With PET-OMAD-S (machine-learned potential), we obtain for the lanthanum indium nitride LaIn<sub>2</sub>N<sub>3</sub> (space group P-3m1) (P-3m1 site ordering, fraction of unlike pairs = 17%) a volume of 14.3 Å³/atom. Calculations on CuAu-ordered InGaSb<sub>2</sub> with PBE yield an elastic constant C44 of 29.32 GPa, a Poisson's ratio (Hill average) of 0.261, a Vickers hardness (empirical estimate) of 3.440 GPa, a longitudinal speed of sound in a polycrystal of 3.628 km/s, a transverse speed of sound in a polycrystal of 2.063 km/s and an elastic Debye temperature of 212.4 K. With PBE, we obtain for the potassium tin sulfide KSnS<sub>2</sub> (space group R-3m) (uniaxial strain ε = +2% along [0001]) a volume of 26.8 Å³/atom. In experiments on unstrained KSnS2 (R-3m), the volume is 24.89 Å³/atom (diffraction). Calculations on the gallium aluminum phosphide GaAl<sub>2</sub>P<sub>3</sub> (space group P3m1) with PBEsol yield a shear modulus (Hill average) of 48.00 GPa, a Young's modulus (Hill average) of 121.5 GPa, an elastic constant C11 of 159.3 GPa, an elastic constant C12 of 54.45 GPa and an elastic constant C13 of 44.84 GPa. Calculations on the hafnium vanadium titanium oxide HfVTi<sub>2</sub>O<sub>8</sub> (space group Pmm2) with r2SCAN yield a magnetic moment of 0.08 μB/atom. Calculations on rock-salt strontium telluride (uniaxial strain ε = +2% along [111]) with CHGNet 0.3.0 (machine-learned potential) yield a volume of 37.9 Å³/atom. With LDA, we obtain for HfTiCN (space group P3m1) a calculated band gap of 0.00 eV. Calculations on SnSiO<sub>4</sub> (space group Cc) with PBE yield a static dielectric constant of 4.5. With revPBE, we obtain for GeSi3 (space group P3m1) (at 2 GPa) (remark: without LO-TO splitting) a highest zone-center phonon of 489 cm-1. When Si0.75Ge0.25 (diamond-type random alloy, Fd-3m) is measured, the highest zone-centre phonon is 502 cm⁻¹ (film, 300 K, Raman scattering). With rev-vdW-DF2, we obtain for Si<sub>2</sub>O<sub>3</sub>H<sub>2</sub> (space group R-3) a volume of 12.4 Å³/atom. In experiments on Si2O3H2 (R-3), the volume is 12.80 Å³/atom (29 K, diffraction). Calculations on CuAu-type NiPt with PBEsol yield a volume of 12.8 Å³/atom. With PBEsol, we obtain for Mg2TiGeO6 (space group R3) (+0.5% biaxial strain in the (0001) plane) a strain normal to the (0001) plane of -0.330 %. With PBEsol, we obtain for SnGeO<sub>4</sub> (space group Cmmm) (+2% (001) biaxial strain, out-of-plane dimension fixed) a lowest optical phonon at the zone centre (negative if imaginary) of 135.0 cm⁻¹. With PW91, we obtain for antimony (Sb) (space group P4/mmm) a volume of 29.9 Å³/atom. When Sb (R-3m) is measured, the volume is 29.99 Å³/atom (78 K, diffraction). With PBE, we obtain for the potassium niobium sulfide KNbS<sub>3</sub> (space group R3m) (uniaxial strain ε = -0.75% along [0001]) a volume of 24.0 Å³/atom. Calculations on a free-standing 2D crystal of MnPO<sub>3</sub> with PBEsol (remark: not the ground state) yield a mean distance to the nearest neighbour of 1.693 Å, a height between the outermost atoms of 2.676 Å, a lattice constant a of 5.101 Å and a mean distance from the Mn site to its 6 nearest neighbours of 2.238 Å. Calculations on potassium nitrite (KNO<sub>2</sub>) (space group Imm2) with r2SCAN (remark: without LO-TO splitting) yield a highest zone-center phonon of 1358 cm-1. Calculations on AlIr (space group R-3m) with SCAN yield a density of states within about 0.2 eV of the Fermi level of 0.488 states/eV per atom and a mean Fermi velocity of 7.428 10⁵ m/s. With PBE, we obtain for sulfur (S) (space group P3<sub>2</sub>21) (remark: without LO-TO splitting) a highest zone-center phonon of 487 cm-1. Measurements on S (orthorhombic (rhombic), Fddd) find a highest zone-centre phonon of 477 cm⁻¹ (100 K, Raman-active Ag internal mode, Raman scattering). With PW91, we obtain for Fe3Co2Ni7 (space group P-4m2) (+2.4% biaxial strain in the (001) plane) a density of states within about 0.4 eV of the Fermi level of 0.740 states/eV per atom, a spin polarisation near the Fermi level of -54.52 % and a largest spin moment on one atom of 2.883 μB. Calculations on the scandium indium selenide ScInSe<sub>3</sub> (space group I-4m2) ((001) in-plane biaxial strain of -1.5%) with PET-OMAD-S (machine-learned potential) yield a volume of 25.2 Å³/atom. With rSCAN, we obtain for the magnesium tin arsenide MgSn<sub>5</sub>As<sub>4</sub> (space group P-42m) (remark: doubtful) a density of states within about 0.2 eV of the Fermi level of 0.230 states/eV per atom. With GW (G0W0@PBE), we obtain for Cd2SeTe (space group P-4m2) a calculated band gap of 1.08 eV. With r2SCAN, we obtain for rock-salt yttrium monoselenide (1 GPa) a volume of 23.6 Å³/atom. As measured, YSe (Fm-3m) at ambient pressure has a volume of 23.76 Å³/atom (diffraction).